[HSE06] Sc6AlGaO in P4/nmm (remark: doubtful: it includes the strain energy of another functional's geometry): ΔHf = -1.0 eV/atom
[rVV10] Ti₃VS₆Se₂ in P3m1: ΔHf = -1.1 eV/atom
[MACE-MPA-0 (machine-learned potential)] MoAg in Pmma: ΔHf = 0.5 eV/atom
[PET-OMat-S+D3(BJ) (machine-learned potential)] Mg₂In₂Se₃Te₂ in P3̄m1: ΔHf = -0.7 eV/atom
[PBEsol] Ta₃Co₂Ga₃ in P6̄2m: ΔHf = -0.3 eV/atom
[rSCAN] V₃Rh₂Pt in P4/mmm: ΔHf = -0.5 eV/atom
[MACE-MPA-0 (machine-learned potential)] MoSe₂ in C2/m (remark: doubtful: it includes the strain energy of another functional's geometry): ΔHf = -0.6 eV/atom [measured: MoSe2 (P63/mmc): formation enthalpy -234.2 kJ/mol, or -0.8091 eV/atom (powder, 298.15 K, fluorine-combustion calorimetry)]
[PBEsol] ScInAl₂O₆ in Cm: ΔHf = -2.7 eV/atom
[r²SCAN] Ag₂MgSiO₄ in I4̄: ΔHf = -2.0 eV/atom
[HSE06] MnCoPt2Ni2 in P2/m (remark: doubtful): ΔHf = -0.4 eV/atom
[PBEsol] InGa₆N₃As₄ in R3m: ΔHf = -0.1 eV/atom
[SOGGA] TiNbS in P4/nmm (remark: doubtful: it includes the strain energy of another functional's geometry): ΔHf = -1.0 eV/atom
[N12] ordered In₀.₅Ga₀.₅P₀.₂₅Sb₀.₇₅ in P4̄m2: ΔHf = -0.1 eV/atom
[r²SCAN] BaBi₂Al₂O₇ in R32: ΔHf = -2.5 eV/atom
[MACE-MPA-0 (machine-learned potential)] CaIrCoSi₂ in F222, F222 configuration: ΔHf = -0.8 eV/atom
[mBEEF] RbNaPo in P4/nmm: ΔHf = -1.0 eV/atom
[optB88-vdW] PtSeTe in C2/m: ΔHf = -0.3 eV/atom
[r2SCAN+D3(BJ)] In3BAs2Sb2 in P3m1 (remark: doubtful: it includes the strain energy of another functional's geometry): ΔHf = 0.2 eV/atom
[r2SCAN+rVV10] Hf₂TiSe₄Te₂ in Cm (remark: doubtful: it includes the strain energy of another functional's geometry): ΔHf = -1.3 eV/atom
[HSE06] Ca₆Y₂O in Fm3̄m: ΔHf = -0.4 eV/atom
[SCAN] Ga₂AlAsN₂ in C222₁ (remark: doubtful: it includes the strain energy of another functional's geometry): ΔHf = -0.5 eV/atom
[PET-OMat-S (machine-learned potential)] BAl4P4As in R3m: ΔHf = -0.4 eV/atom
[rev-vdW-DF2] ordered GaOCl₀.₅Br₀.₅ in Pmm2: ΔHf = -1.6 eV/atom
[PBEsol] SrAg₂SnS₃Se in P2₁: ΔHf = -0.7 eV/atom